Computed values

Within r2SCAN+D3(BJ), tin oxide (Sn$_3$O$_4$) in P2$_1$/c, no. 14 is found to have a calculated direct band gap of 2.417 eV.
Te substituting for Sn in antiperovskite Ca3SnO in Pm-3m (1 in 7) was studied in EV93, where its calculated gap between the highest occupied and lowest unoccupied levels equals 0.000 eV.
the O$_3$SiZn(010) surface in Pnc2, no. 30 (10.8 Å thick film) was studied in HISS, where its CBM depth below vacuum equals 2.77 eV.
Within LDA, Pu2Ni2Sn in P4/mbm (remark: not the ground state) is found to have a magnetic moment per atom of 2.03 Bohr magnetons per atom.
CoGa$_2$HfIr$_2$Ti$_2$ in P-4m2, no. 115 was studied in PET-OMat-S (machine-learned potential), where its V/N equals 15.2 A^3/atom.
A Cd$_{Pb}^{0}$ center (site 3 of 3) in lead cadmium tin selenide (Pb$_3$CdSn$_2$Se$_6$) in P1, no. 1 (relative to the pure elements, supercell of 24 atoms) was studied in HSE06, where its formation energy E$_f$ equals 0.08 eV.
CN in Pnnm, no. 58 was studied in HSE06, where its lattice parameter along the a axis equals 3.916 Å, its b-axis length equals 5.262 Å, its lattice constant c equals 2.360 Å, its density ρ equals 3.554 g/cm³, its mean nearest-neighbor separation equals 1.424 Å and its average nearest-neighbor distance around C (CN = 4) equals 1.475 Å. When CN (Pnnm) is measured, a = 3.935 Å (single crystal, synchrotron single-crystal XRD, on the paper's own axes).
The (10-10) facet of palladium telluride (Pd$_2$Te$_3$) in P-3m1, no. 164 (14.2 Å thick film) was studied in MACE-MPA-0 (machine-learned potential), where its surface energy γ equals 0.33 J/m2.
Within vdW-DF-cx, a Ba$_{Sr}$ center in strontium titanium oxide (Sr$_6$TiO$_8$) in Fm-3m, no. 225 (1/12 substitution) (remark: doubtful: it includes the strain energy of another functional's geometry) is found to have a substitution energy of 0.77 eV.
AsC$_6$SbTi$_8$ in P2/m, no. 10 was studied in r2SCAN, where its ΔE$_f$ equals -0.95 eV/atom.
An Al$_{Ti}$ center (site 1 of 2) in HfSe$_8$Te$_2$Ti$_4$ in P-3m1, no. 164 (1/12 substitution) was studied in r2SCAN+rVV10, where its substitution energy equals 1.86 eV.
Within r2SCAN+D3(BJ), Sc4IrBi2 in C2/c, No. 15 is found to have a density of states N(E) averaged over approximately E$_F$ ± 0.4 eV of 0.632 states/eV per atom.
Within r2SCAN+D3(BJ)-ATM, potassium mercury aluminum sulfide (KHg$_2$AlS$_4$) in I222, no. 23 is found to have a calculated direct band gap of 2.225 eV.
Within r2SCAN, lanthanum platinum arsenide (La$_2$PtAs$_2$) in P6$_3$/mmc, no. 194 is found to have a lattice parameter along the a axis of 4.376 Å and a lattice constant c of 15.35 Å.
Within HSE06, the (100) surface of W3Mo in I4/mmm (8.9 Å film) is found to have a calculated band gap E$_g$ of 0.00 eV.
Within LDA, the GaGeN$_2$Ti$_4$(11-20) surface in P-6m2, no. 187 (7.5 Å thick film) is found to have a density of states N(E) averaged over approximately E$_F$ ± 0.2 eV of 0.613 states/eV per atom.
Pd6AgGa2 in Fmmm was studied in SCAN+rVV10, where its density of states N(E) averaged over approximately E$_F$ ± 0.4 eV equals 0.353 states/eV per atom.
Within PBEsol+SOC, a neutral Co vacancy in CeCo2P2 in I4/mmm (25-atom cell) is found to have a density of states N(E) averaged over approximately E$_F$ ± 0.4 eV of 1.355 states/eV per atom, a net μ$_{spin}$ per cell of 4.521 μ_B, a highest spin moment of any atom of 0.702 μ_B and a maximum on-site orbital magnetic moment (absolute value) of 0.074 μ_B.
Within r2SCAN+D3(BJ)-ATM, the (11-20) facet of Cs-Rb-Hg-Bi compound Cs$_2$Rb$_2$HgBi$_2$ in R-3m, no. 166 (15.9 Å thick film) is found to have an IP of 2.76 eV.
A Co$_{Cu}$ center in orthorhombic CuGeO$_3$ (1/6 substitution) was studied in HISS (remark: not the ground state), where its calculated largest spacing between adjacent energy levels near the Fermi level equals 3.928 eV, its calculated gap between the highest occupied and lowest unoccupied levels equals 3.928 eV, its net μ$_{spin}$ per cell equals 8 μ_B and its highest spin moment of any atom equals 2.680 μ_B. When undoped CuGeO3 (orthorhombic chain germanate, Pmma) is measured, the band gap is 3.5 eV (optical absorption).
Within HSEsol, a (001)-cut slab of zirconium niobium carbide (Zr$_4$NbC$_4$) (~9 Å thick, indexed on the ordered crystal's axes, outermost C replaced by Si) is found to have a vacuum work function of 4.55 eV.
The (100) facet of palladium bismuth telluride (Pd$_7$BiTe$_2$) in I4/mmm, no. 139 (8.7 Å thick film) was studied in PBEsol, where its density of states N(E) averaged over approximately E$_F$ ± 0.2 eV equals 0.483 states/eV per atom.
Within SevenNet-l3i5 (machine-learned potential), Mg$_4$SSe$_2$Te$_2$Zn in P1, no. 1 is found to have a transverse elastic wave velocity in the polycrystal of 2.105 km s⁻¹ and an elastic Debye temperature θ$_D$ of 231.1 K.
ruthenium rhodium chromium phosphide (RuRhCr$_2$P$_4$) in Pm, no. 6 was studied in r2SCAN (remark: not the ground state; doubtful: it relaxed to a cell whose proportions differ from the given one's by over 8%), where its magnetic moment per atom equals 0.56 Bohr magnetons per atom.
Zr3Pd2In in P4/mmm was studied in rMS-RPBEl, where its density of states N(E) averaged over approximately E$_F$ ± 0.4 eV equals 0.891 states/eV per atom.
Within HSE06, a V$_{S}^{0}$ center (site 1 of 3) in Ag$_3$S$_3$Te in P2$_1$/m, no. 11 (relative to the pure elements, supercell of 28 atoms) (remark: doubtful: it includes the strain energy of another functional's geometry) is found to have a formation energy E$_f$ of 0.58 eV.
Within optB86b-vdW, Sb substituting for S (site 5 of 5) in Cd4Zn2S5Te in P1 (1 in 10) (remark: doubtful) is found to have a net μ$_{spin}$ per cell of 0.332 μ_B and a highest spin moment of any atom of 0.066 μ_B.
An Al$_{In}$ center (site 2 of 2) in indium gallium antimonide (InGaSb$_2$) in Pmn2$_1$, no. 31 (1/8 substitution) was studied in OFR2 (remark: doubtful: it includes the strain energy of another functional's geometry), where its substitution energy equals -0.03 eV.
Within r2SCAN, Ba4In2O in I41/amd is found to have a lattice parameter along the a axis of 5.515 Å, a lattice constant c of 30.79 Å, a density ρ of 5.640 g/cm³, a mean nearest-neighbor separation of 2.961 Å and a minimum interatomic distance of 2.677 Å.
Within PBEsol, the (110) facet of Au-Ag-Zn compound Au$_2$AgZn in P4/mmm, no. 123 (8.3 Å thick film) is found to have a vacuum work function of 4.71 eV.
A Sc$_{Ta}$ center in Ta-W-Mo compound TaW$_4$Mo in P2$_1$/m, no. 11 (1/4 substitution) was studied in HSE06, where its substitution energy equals 1.35 eV.
Within HSEsol, the (100) facet of Ru-Rh-Pt compound Ru$_2$Rh$_3$Pt$_4$ in C2/m, no. 12 (16.4 Å thick film) is found to have a calculated band gap E$_g$ of 0.00 eV.